DFT results

When rhombohedral S is calculated with rVV10, the P-wave velocity is 3.58 km s⁻¹, the vT is 2.04 km s⁻¹ and the θD is 228 K. As measured, S (Fddd) has a Debye temperature of 180 K (calorimetric, from specific heat between 1/2 and 3/4 of the Debye temperature).
When monoclinic Bi3ClO4 (C2/c) is calculated with BLYP, the formation energy from the elements is -1.24 eV/atom.
We ran r²SCAN on CeS (Fm-3m) and found that its spin moment of cerium is 1.02 μB. Measurements on CeS (Fm-3m) find an ordered moment of 0.57 μB (cubic, for Ce, 4.2 K).
We ran PBE+D3 on wurtzite AlN (P6_3mc) and found that its formation energy from the elements is -1.46 eV/atom. In experiments on it, the formation enthalpy is -318 kJ/mol (hexagonal, 298.15 K).
When Ce3Pd3Bi4 (I-43d) is calculated with SCAN, the P-wave velocity is 3.59 km s⁻¹, the vT is 1.90 km s⁻¹ and the θD is 217 K.
When rhombohedral Cr2O8Sr3 (R-3m) is calculated with r²SCAN+rVV10, the volume per atom is 13.6 Å³ per atom. In the lab, Cr2O8Sr3 (R-3m) shows a volume of 13.89 Å³/atom (diffraction).
We ran GGA-PBEsol on tetragonal KO2 (I4/mmm) and found that its volume per atom is 16.3 Å³ per atom. Measurements on KO2 (I4/mmm) find a volume of 18.16 Å³/atom (diffraction).
When trigonal Al3Pt2 (P-3m1) is calculated with SCAN, the formation energy from the elements is -1.28 eV/atom. As measured, it has a formation enthalpy of -475 kJ/mol (quoted from the de Boer and Pretorius compilations).
We ran evGW0 on marcasite-type As2Ru (at the r²SCAN equilibrium geometry) and found that its theoretical minimum vertical gap between the valence and conduction bands is 1.15 eV.
When orthorhombic Cl2Yb (Pbca) is calculated with r²SCAN+D3, the volume per atom is 24.3 Å³ per atom. When it is measured, the volume is 25.61 Å³/atom (diffraction).
We ran PBE0 on NiB (Cmcm) and found that its volume per atom is 7.8 Å³ per atom. In experiments on NiB (Cmcm), the volume is 8.02 Å³/atom (diffraction).
We ran B3LYP on A15 AuZr3 and found that its formation energy from the elements is -0.35 eV/atom.